Computed values

Task: estimate the MACE-MPA-0 (machine-learned potential) result for TiRhIrAl in P4mm (remark: doubtful: the cell is unstable against strain in DFT).
Answer: shear modulus (Hill average) 50.07 GPa, Young's modulus (Hill average) 139.5 GPa, elastic constant C11 227.6 GPa, elastic constant C12 197.8 GPa, elastic constant C13 216.0 GPa and elastic constant C33 276.2 GPa

Q: What does PET-OMAD-S (machine-learned potential) give for CdZnSe2 in R3m?
A: The shear modulus (Hill average) is 20.81 GPa, the Young's modulus (Hill average) is 55.46 GPa, the elastic constant C11 is 85.42 GPa, the elastic constant C12 is 39.22 GPa, the elastic constant C13 is 36.80 GPa and the elastic constant C33 is 101.4 GPa.

In experiments on KI (Fm-3m), the shear modulus is 6.21 GPa, the Young's modulus is 15 GPa (polycrystal, 298 K), the C11 is 27.4 GPa (cubic, single crystal, 298 K), the C12 is 4.3 GPa (rocksalt) and the C44 is 3.7 GPa (cubic, single crystal, 298 K).
Q: What does PET-OMAD-S (machine-learned potential) give for B1 KI?
A: The shear modulus (Hill average) is 5.42 GPa, the Young's modulus (Hill average) is 14.16 GPa, the elastic constant C11 is 27.89 GPa, the elastic constant C12 is 4.42 GPa, the elastic constant C44 is 3.04 GPa and the highest zone-centre vibration of the computed cell is 100.7 cm⁻¹.

Task: estimate the PET-OMAD-S (machine-learned potential) result for InAlAsSb in P3m1.
Answer: shear modulus (Hill average) 24.96 GPa, Young's modulus (Hill average) 64.49 GPa, elastic constant C11 86.50 GPa, elastic constant C12 38.15 GPa, elastic constant C13 28.93 GPa and elastic constant C33 99.87 GPa

In the lab, CsBr (Pm-3m) shows a shear modulus of 8.9 GPa (polycrystal, 293 K, Hill average computed from single-crystal elastic constants) and a Young's modulus of 23.4 GPa (polycrystal, 220 K, Hill average computed from single-crystal elastic constants).
Q: What does GGA-PBE give for rocksalt CsBr in Fm-3m?
A: The shear modulus (Hill average) is 5.12 GPa, the Young's modulus (Hill average) is 13.18 GPa, the elastic constant C11 is 23.37 GPa, the elastic constant C12 is 3.77 GPa, the elastic constant C44 is 3.21 GPa and the highest zone-centre vibration of the computed cell is 68.63 cm⁻¹.

Task: estimate the PET-OMAD-S (machine-learned potential) result for tetragonal La2PSe in P4/mmm.
Answer: shear modulus (Hill average) 22.39 GPa, Young's modulus (Hill average) 60.50 GPa, highest zone-centre vibration of the computed cell 180.3 cm⁻¹, energy of mixing from LaSe and LaP in the Fm-3m structure -68.11 meV/atom, Poisson's ratio (Hill average) 0.351 and longitudinal speed of sound in a polycrystal 4.055 km/s

Q: What does PET-OMAD-S (machine-learned potential) give for tetragonal Ga3As2Sb in I-4m2?
A: The shear modulus (Hill average) is 33.76 GPa, the Young's modulus (Hill average) is 84.57 GPa, the elastic constant C11 is 107.9 GPa, the elastic constant C12 is 22.08 GPa, the elastic constant C13 is 41.92 GPa and the elastic constant C33 is 85.33 GPa.

Experimentally, unstrained AlAs (F-43m) has a shear modulus of 44 GPa, a Young's modulus of 116 GPa and a Poisson's ratio of 0.27.
Q: What does GGA-PBEsol give for B3 AlAs (biaxial ε∥ = +1.5%, (110) plane)?
A: The shear modulus (Hill average) is 39.25 GPa, the Young's modulus (Hill average) is 98.24 GPa, the energy relative to the unstrained cell is 4.648 meV/atom, the mean in-plane stress, positive in tension is 2.167 GPa and the Poisson's ratio (Hill average) is 0.252.

In the lab, CdS (P63mc) shows a Young's modulus of 42 GPa, a Poisson's ratio of 0.38, a longitudinal speed of sound of 4.5 km/s (300 K) and a transverse speed of sound of 1.8 km/s (300 K). In the lab, CdS (hexagonal, P63mc) shows a shear modulus of 15 GPa (polycrystal, 293 K).
Q: What does GGA-PBEsol give for CdS in Cmc21?
A: The shear modulus (Hill average) is 17.10 GPa, the Young's modulus (Hill average) is 46.94 GPa, the highest zone-centre vibration of the computed cell is 296.6 cm⁻¹, the Poisson's ratio (Hill average) is 0.373, the longitudinal speed of sound in a polycrystal is 4.177 km/s and the transverse speed of sound in a polycrystal is 1.881 km/s.

Q: What does rSCAN give for cubic BaCl2 in Fm-3m?
A: The shear modulus (Hill average) is 12.96 GPa, the Young's modulus (Hill average) is 34.32 GPa, the elastic constant C11 is 55.56 GPa, the elastic constant C12 is 21.08 GPa and the elastic constant C44 is 10.69 GPa.

Task: estimate the GGA-PBEsol result for tetragonal AlBN2 in P-4m2.
Answer: shear modulus (Hill average) 178.3 GPa, Young's modulus (Hill average) 437.7 GPa, elastic constant C11 562.3 GPa, elastic constant C12 42.99 GPa and elastic constant C13 172.2 GPa

Q: What does PET-OMAD-S (machine-learned potential) give for B1 BaS (at a pressure of 1.5 GPa)?
A: The shear modulus (Hill average) is 25.05 GPa, the Young's modulus (Hill average) is 64.13 GPa, the elastic constant C11 is 114.8 GPa, the elastic constant C12 is 15.44 GPa, the elastic constant C44 is 15.23 GPa and the Poisson's ratio (Hill average) is 0.280.

Q: What does GGA-PBEsol give for orthorhombic Ti3ZrO8 in C222?
A: The shear modulus (Hill average) is 49.00 GPa, the Young's modulus (Hill average) is 135.3 GPa, the highest zone-centre vibration of the computed cell is 821.1 cm⁻¹, the energy of mixing from TiO2 and ZrO2 in the I41/amd structure is 19.07 meV/atom, the Poisson's ratio (Hill average) is 0.381 and the longitudinal speed of sound in a polycrystal is 7.827 km/s.

Task: estimate the PET-OMAD-S (machine-learned potential) result for cubic Al3BP4 in P-43m.
Answer: shear modulus (Hill average) 51.31 GPa, Young's modulus (Hill average) 130.8 GPa, highest zone-centre vibration of the computed cell 571.0 cm⁻¹, energy of mixing from BP and AlP in the F-43m structure 151.0 meV/atom, Poisson's ratio (Hill average) 0.274 and Vickers hardness (empirical estimate) 7.748 GPa

Q: What does PET-OMAD-S (machine-learned potential) give for cooperite (PtS)?
A: The shear modulus (Hill average) is 29.25 GPa, the Young's modulus (Hill average) is 81.86 GPa, the elastic constant C11 is 183.2 GPa, the elastic constant C12 is 66.99 GPa, the elastic constant C13 is 129.3 GPa and the elastic constant C33 is 291.0 GPa.

Task: estimate the PET-OMAD-S (machine-learned potential) result for tetragonal Al3InN2As2 in P-4m2.
Answer: shear modulus (Hill average) 39.09 GPa, Young's modulus (Hill average) 104.7 GPa, elastic constant C11 165.5 GPa, elastic constant C12 88.76 GPa, elastic constant C13 90.46 GPa and elastic constant C33 119.7 GPa

Task: estimate the GGA-PBEsol result for trigonal SnPb2S2Se in P-3m1.
Answer: shear modulus (Hill average) 32.28 GPa, Young's modulus (Hill average) 81.61 GPa, elastic constant C11 98.62 GPa, elastic constant C12 29.66 GPa, elastic constant C13 44.87 GPa and elastic constant C33 83.04 GPa

Task: estimate the GGA-PBEsol result for tetragonal Al2ScN3 in I-4m2.
Answer: shear modulus (Hill average) 69.62 GPa, Young's modulus (Hill average) 184.9 GPa, elastic constant C11 329.4 GPa, elastic constant C12 57.50 GPa and elastic constant C13 148.8 GPa

Q: What does GGA-PBE give for cubic AlB3N4 in P-43m?
A: The shear modulus (Hill average) is 238.8 GPa, the Young's modulus (Hill average) is 568.2 GPa, the highest zone-centre vibration of the computed cell is 1011 cm⁻¹, the energy of mixing from BN and AlN in the F-43m structure is 297.9 meV/atom, the Poisson's ratio (Hill average) is 0.190 and the Vickers hardness (empirical estimate) is 36.06 GPa.

In the lab, AgBr (Fm-3m) shows a shear modulus of 8.89 GPa (rock salt, 298 K, Hill average of single-crystal constants, ultrasonic pulse), a Young's modulus of 24.7 GPa, a C11 of 56.3 GPa (rock-salt, single crystal, 300 K), a C12 of 33 GPa (single crystal, 293 K, ultrasonic), a C44 of 7.2 GPa (bromyrite, single crystal, 299 K) and a Poisson's ratio of 0.398 (rock salt, 298 K, Hill average of single-crystal constants, ultrasonic pulse).
Task: estimate the GGA-PBEsol result for rock-salt AgBr in Fm-3m.
Answer: shear modulus (Hill average) 10.47 GPa, Young's modulus (Hill average) 29.46 GPa, elastic constant C11 78.07 GPa, elastic constant C12 39.72 GPa, elastic constant C44 6.82 GPa and Poisson's ratio (Hill average) 0.406

Task: estimate the GGA-PBEsol result for cubic HgBe3Te4 in P-43m.
Answer: shear modulus (Hill average) 28.29 GPa, Young's modulus (Hill average) 72.50 GPa, highest zone-centre vibration of the computed cell 475.5 cm⁻¹, energy of mixing from HgTe and BeTe in the F-43m structure 57.05 meV/atom, Poisson's ratio (Hill average) 0.281 and longitudinal speed of sound in a polycrystal 3.894 km/s

Task: estimate the GGA-PBEsol result for rhombohedral AlInN2 in R-3m (sheared by +2.25% between the [1-100] and [0001] axes).
Answer: shear modulus (Hill average) 134.5 GPa, Young's modulus (Hill average) 333.7 GPa, energy relative to the unstrained cell 1.991 meV/atom, shear stress 2.726 GPa and Poisson's ratio (Hill average) 0.241

Task: estimate the GGA-PBEsol result for wurtzite SiGe (biaxial ε∥ = -1.6%, (0001) plane).
Answer: shear modulus (Hill average) 58.42 GPa, Young's modulus (Hill average) 144.4 GPa, elastic constant C11 182.6 GPa, elastic constant C12 55.70 GPa and elastic constant C13 35.73 GPa

Experiment gives TiSi2 (Fddd) a longitudinal speed of sound of 8.63 km/s (at room temperature, from the elastic constants, on a single crystal) and a transverse speed of sound of 5.34 km/s (at room temperature, from the elastic constants, on a single crystal). Experiment gives TiSi2 (Fddd) at ambient pressure a shear modulus of 116.9 GPa (single crystal, Hill average of Nakamura's measured elastic constants), a Young's modulus of 265 GPa, a Poisson's ratio of 0.188 (single crystal, Hill average of Nakamura's measured elastic constants) and a Debye temperature of 662 K (single crystal, calorimetric, T^3 term of the specific heat).
Q: What does PET-OMAD-S (machine-learned potential) give for C54 TiSi2 (at a pressure of 8 GPa)?
A: The shear modulus (Hill average) is 114.7 GPa, the Young's modulus (Hill average) is 282.1 GPa, the Poisson's ratio (Hill average) is 0.230, the longitudinal speed of sound in a polycrystal is 8.617 km/s, the transverse speed of sound in a polycrystal is 5.104 km/s and the elastic Debye temperature is 714.3 K.